At the PBE+D4 level, ordered AlP0.5As0.5 in R3m shows a calculated E_g (direct) of 2.225 eV.
At the PBEsol level, Sr2TiRuO6 in I4/m shows an average DOS within approximately ±0.4 eV of the Fermi level of 0.296 states/eV per atom, a degree of spin polarisation around E_F of -47.04 % and a largest local spin magnetic moment μ_spin of 1.452 Bohr magnetons.
According to rev-vdW-DF2, WVSe2Te2 in P3m1 (at the lattice parameters of WMoSe2Te2) has a largest local spin magnetic moment μ_spin of 0.793 Bohr magnetons.
According to r2SCAN, chalcopyrite AgGaSe2 in I-42d has a volume of 25 Å3/atom. Experiment gives AgGaSe2 (I-42d) a volume of 24.26 Å³/atom (diffraction).
According to r2SCAN, HfSn3S8 in R-3m (at the lattice parameters of TiSn3S8) has a calculated bandgap of 1.0 eV.
According to PBEsol, Cd2Os2O7 in Fd-3m (uniaxial strain ∥ [111]: -3%) has a length of lattice vector a of 10.15 Å, a ρ of 9.132 g/cm³, a mean NN distance of 1.992 Å, a minimum distance from Cd to its nearest neighbors of 2.163 Å, a longest Cd–X distance (X = first-shell neighbor) of 2.208 Å and a mean transverse normal strain of 0.876 %. Measurements on unstrained Cd2Os2O7 (pyrochlore, Fd-3m) find a = 10.165 Å (single crystal, 295 K, single-crystal X-ray diffraction).
According to PBEsol, Fe4Co3Ni in P4/mmm has an average DOS within approximately ±0.2 eV of the Fermi level of 0.973 states/eV per atom, a degree of spin polarisation around E_F of -68.08 % and a largest local spin magnetic moment μ_spin of 2.807 Bohr magnetons.
At the MACE-MPA-0 (machine-learned potential) level, ordered Mg0.5Zn0.5O in P3m1 (biaxially strained by +1% in the (11-20) plane) shows a volume of 12 Å3/atom.
At the PBEsol level, AuInSeTe in R3m shows an average DOS within approximately ±0.2 eV of the Fermi level of 0.140 states/eV per atom.
According to PBEsol, TiNiGe2 in Pmn21 has a length of lattice vector a of 3.876 Å, a b-axis lattice constant of 5.760 Å, a c-axis lattice parameter of 5.128 Å, a ρ of 7.305 g/cm³ and a mean NN distance of 2.444 Å.
According to PBE, ordered Ba0.5Ca0.5F2 in R-3m has a volume of 17 Å3/atom.
According to PBE0@PBE, ordered Ta1.5Nb0.5O5 in Pm (biaxially strained by -2.4% in the (001) plane) has a calculated E_g (direct) of 5.465 eV.
At the PBEsol level, AgInCuSn in Pm (under uniaxial strain of -3% in the [001] direction, other dimensions fixed) shows an average DOS within approximately ±0.2 eV of the Fermi level of 0.337 states/eV per atom, a strain energy of 5.667 meV atom⁻¹ and a σ (uniaxial, tension positive) of -2.931 GPa.
According to HSE06, rock-salt SrO in Fm-3m has a calculated E_g (direct) of 5.076 eV. In the lab, it shows a smallest direct gap of 5.79 eV (at X, at an unstated temperature, by optical measurements, on a single crystal).
According to PBEsol, InBiGaAlSb4 in C2 has a volume of 34 Å3/atom.
According to PET-OMAD-S (machine-learned potential), ordered Cd0.75Hg0.25Se0.75Te0.25 in P3m1 has a heat of formation of -0.4 eV atom⁻¹.
According to MACE-MPA-0 (machine-learned potential), WGeSi in P4mm has a bulk modulus of 224 GPa.
According to PBE, Al3P2As in P3m1 (+2.4% biaxial (0001) strain at constant perpendicular cell length) has a calculated bandgap of 1.5 eV.
At the PET-OMat-S (machine-learned potential) level, MnPdCo2 in P4mm shows a heat of formation of 0.0 eV atom⁻¹.
According to PET-OMAD-S (machine-learned potential), Ge3C in P-4m2 has a volume of 17 Å3/atom.
At the PBE+U level, KLiMn3O6 in C2 (at p = 12 GPa) (remark: doubtful) shows a m_h* (harmonic average over directions) of 7.672 mₑ.
At the PET-OMat-S+D3(BJ) (machine-learned potential) level, Bi6TeSe5 in P3m1 (biaxially strained by +2% in the (0001) plane) shows a volume of 30 Å3/atom.
According to PBEsol0, Y2GaN3 in I4/mmm has a calculated bandgap of 2.4 eV.
According to MACE-MPA-0 (machine-learned potential), TiNbSe4 in Cmmm has a heat of formation of -0.8 eV atom⁻¹.